DFT results

Q: What does N12 give for tetragonal SrSnO3 in I4/mcm (-3% biaxial strain in the (001) plane)?
A: The atomic volume is 12.6 Å3/atom.
In the lab, unstrained SrSnO3 (Pnma) shows a volume of 13.13 Å³/atom (diffraction).